Simulation summary

Task: estimate the PBEsol result for TaV5 [No. 65].
Answer: lowest zone-center optical phonon frequency (negative if imaginary) 141.8 cm-1

Task: estimate the r²SCAN result for AgIn3P2Se2 [No. 115].
Answer: unit-cell edge length a 4.195 Å, unit cell dimension c 12.23 Å, theoretical density 5.187 g/cm^3 and mean NN distance 2.584 Å

Q: What does EAM (force field) give for NiAg5 [No. 65] (+1.5% biaxial strain in the (001) plane)?
A: The lowest zone-center optical phonon frequency (negative if imaginary) is 85.40 cm-1.

Q: What does PBEsol give for TiMoN2 [Pmmn]?
A: The bulk modulus K is 337 GPa.

Q: What does PBEsol give for LiYS2 [No. 141] (+0.8% biaxial strain in the (001) plane)?
A: The strain energy is 1.385 meV/atom and the mean biaxial stress (tension positive) is 1.368 GPa.

Q: What does BEEF-vdW give for Ti6MoW3Al2 [No. 107]?
A: The density of states within about 0.4 eV of the Fermi energy is 1.046 states/eV per atom and the excess enthalpy over a mechanical mixture of P4/mmm Ti3Mo2Al and P4/mmm Ti3W2Al is 0.187 meV/atom.

Task: estimate the PET-OMat-S (machine-learned potential) result for AuSiAs [R3m].
Answer: G_VRH 26.66 GPa, isotropic Young's modulus in the Voigt–Reuss–Hill (VRH) scheme 69.42 GPa, stiffness matrix element C11 83.69 GPa, stiffness matrix element C12 20.51 GPa, stiffness matrix element C13 32.13 GPa and stiffness matrix element C33 260.4 GPa

Task: estimate the r²SCAN result for Ca2EuZn2Ga [No. 139].
Answer: volume 24.8 Å3/atom

Q: What does BEEF-vdW give for BaSi2 [No. 191] (+1% uniaxial strain along [11-20]) (remark: without LO-TO splitting)?
A: The highest phonon wavenumber at q = 0 (without LO–TO splitting) is 414 cm-1.
Experimentally, BaSi2 (orthorhombic, Pnma) has a highest zone-centre phonon of 486 cm⁻¹ (film, Raman microscopy).

Task: estimate the r²SCAN result for Al5P4Sb [No. 82] (-1.5% biaxial strain in the (001) plane).
Answer: volume 21.7 Å3/atom

Task: estimate the mBEEF result for BaMgAsH [P3m1].
Answer: calculated band gap 2.35 eV

Task: estimate the r²SCAN result for scheelite-type YVO4 [No. 88].
Answer: mean electronic dielectric constant ε∞ 4.598, n∞ (orientational average) 2.144 and double refraction (ne − no) -0.093
As measured, YVO4 (tetragonal, I41/amd) has a refractive index of 2.1 (single crystal, average index) and a size of the birefringence of 0.23 (single crystal, at 589 nm).

Task: estimate the r²SCAN result for Ba4PC [No. 10].
Answer: volume 46.1 Å3/atom

Task: estimate the PBEsol result for B4 MgSe.
Answer: calculated minimum direct band gap 2.516 eV
As measured, MgSe (zincblende, F-43m) has a band gap of 4.0 eV.

Task: estimate the PET-MAD-S 1.6 (machine-learned potential) result for zinc-blende BP [F-43m] (+1% uniaxial strain along [110]).
Answer: strain energy 1.388 meV/atom and uniaxial stress σ (positive in tension) 3.697 GPa

Task: estimate the optB88-vdW result for TaMoCo4 [No. 216].
Answer: formation energy from the elements -0.11 eV atom⁻¹

Q: What does vdW-DF give for Ba2Mn3As2O2 [No. 119] (remark: doubtful: it includes the strain energy of another functional's geometry)?
A: The formation energy from the elements is -1.51 eV atom⁻¹.

Task: estimate the HSE06 result for Pt3RhCu2Al6 [No. 107] (+2% biaxial strain in the (001) plane, other dimensions held).
Answer: calculated band gap 0.00 eV

Task: estimate the PBEsol result for ScPdIn [No. 63].
Answer: bulk modulus K 107 GPa

Task: estimate the PBEsol+DMFT result for Ti2SO2 [No. 5].
Answer: largest screened d-shell local moment in the paramagnetic phase 0.188 μ_B, max. instantaneous d moment 1.421 μ_B and QP mass enhancement 1.313

Q: What does HSE12s give for TiMo2V [F-43m]?
A: The calculated band gap is 0.00 eV.

Task: estimate the r²SCAN result for Ba3SrHf2Se4S4 [No. 1].
Answer: theoretical density 4.788 g/cm^3, mean NN distance 2.610 Å, unit-cell edge length a 6.853 Å, lattice constant b 6.902 Å, unit cell dimension c 10.16 Å and nearest-neighbor distance averaged over S atoms 2.374 Å

Q: What does PET-OMat-S (machine-learned potential) give for SrCuO2 [No. 63] (+1.2% shear strain between [010] and [001]) (remark: without LO-TO splitting)?
A: The highest phonon wavenumber at q = 0 (without LO–TO splitting) is 554 cm-1.
Experimentally, unstrained SrCuO2 (Cmcm) has a highest zone-centre phonon of 580 cm⁻¹ (single crystal, polarized far-infrared reflectivity fit).

Task: estimate the PBEsol+DMFT result for TaNi [No. 123].
Answer: largest screened d-shell local moment in the paramagnetic phase 0.073 μ_B, max. instantaneous d moment 1.058 μ_B and QP mass enhancement 1.163

Q: What does SCAN+rVV10 give for CaF2-type PtAl2?
A: The volume is 16.7 Å3/atom.
Experimentally, it has a volume of 17.20 Å³/atom (diffraction).

Task: estimate the MACE-MPA-0 (machine-learned potential) result for CuNbO3 [C2/m].
Answer: formation energy from the elements -2.04 eV atom⁻¹

Q: What does r²SCAN give for YZn2Ga2 [No. 139] (at 1.5 GPa)?
A: The volume is 17.6 Å3/atom.

Task: estimate the PBEsol+DMFT result for CaNi4SiP2 [No. 123].
Answer: largest screened d-shell local moment in the paramagnetic phase 0.059 μ_B, max. instantaneous d moment 0.975 μ_B and QP mass enhancement 1.250

Q: What does HSE06 give for Cd2Si2PSbAs2 [No. 5] (+1% uniaxial strain along [010])?
A: The maximum first-shell bond length around cadmium is 2.802 Å and the mean transverse strain ε_trans is -0.338 %.

Task: estimate the r2SCAN+D3(BJ)-ATM+SOC result for Be3Zn3Te4Se2 [No. 1].
Answer: excess enthalpy over a mechanical mixture of R3m BeZnTe2 and R3m BeZnSe2 17.62 meV/atom

Task: estimate the PET-MAD-S 1.6+D3(BJ) (machine-learned potential) result for Sr3Ga2O6 [I4/mmm].
Answer: stiffness matrix element C44 63.62 GPa and ν_VRH 0.287

Task: estimate the HSEsol result for Mo2IrSi3 [No. 123].
Answer: calculated band gap 0.00 eV